Calculated properties

| formula | space group | system | method | remark | result | experiment |
|---|---|---|---|---|---|---|
| FeS$_{6}$F$_{2}$ | P$\bar{1}$, #2 | FM state | LDA+U | - | magnetization M 0.44 μB per atom | - |
| Cd$_{2}$Zn$_{2}$Se$_{3}$Te | C2, #5 | - | LDA | doubtful: it includes the strain energy of another functional's geometry | enthalpy of formation -0.53 eV atom⁻¹ | - |
| PtZnPb$_{2}$O$_{6}$ | R3, #146 | - | PET-OMat-S (machine-learned potential) | - | C44 7.98 GPa; ν$_{H}$ 0.386; longitudinal wave velocity of the polycrystalline aggregate 2.840 km s⁻¹; transverse wave speed c$_{T}$ in a polycrystalline solid 1.224 km s⁻¹; θ$_{D}$ from the mean sound velocity 173.1 K | - |
| LaAu2Cu2 | I4/mmm | - | r²SCAN | - | average volume per atom 19.8 Å³ per atom | - |
| hafnium monoxide | P$\bar{6}$2m, #189 | [11$\bar{2}$0] axis strained uniaxially by -3% | MACE-MPA-0 (machine-learned potential) | - | average volume per atom 12.5 Å³ per atom | - |
| Ca3SiN3 | R-3 | - | TASK | - | computed energy gap 1.17 eV | - |
| ordered WSe$_{0.25}$Te$_{1.75}$ | Pm, #6 | [100] axis strained uniaxially by +0.8% | LDA | - | average electron effective mass 0.62 mₑ | - |
| CdGaAlSe3Te | P1 | - | r²SCAN | - | m$_{h}$* (harmonic average over directions) 0.422 mₑ; VRH shear modulus G 19.76 GPa; VRH-averaged elastic modulus E 50.18 GPa; ν$_{H}$ 0.270; longitudinal wave velocity of the polycrystalline aggregate 3.582 km s⁻¹ | - |
| Pb$_{2}$RuTaO$_{6}$ | P4/mmm, #123 | - | LDA | doubtful | average volume per atom 12.4 Å³ per atom | - |
| zirconium dodecaboride | Fm$\bar{3}$m, #225 | +2% isotropic strain within the (001) plane | OFR2 | - | average volume per atom 8.1 Å³ per atom | unstrained ZrB12 (Fm-3m): volume 7.81 Å³/atom (140 K, diffraction) |
| Ba$_{2}$Rh$_{2}$Zn | R$\bar{3}$m, #166 | -0.8% isotropic strain within the (10$\bar{1}$0) plane | GGA-PBEsol | - | cell length a 4.428 Å; c-axis lattice parameter 28.04 Å; volumetric mass density 5.744 g/cc; mean nearest-neighbour (NN) spacing 2.702 Å; shortest Rh–neighbor distance in the first coordination shell 2.577 Å; d$_{max}$ from Rh to its first coordination shell 2.890 Å | - |
| InAl$_{4}$PAs$_{4}$ | R3m, #160 | - | HLE17 | - | average electron effective mass 0.12 mₑ | - |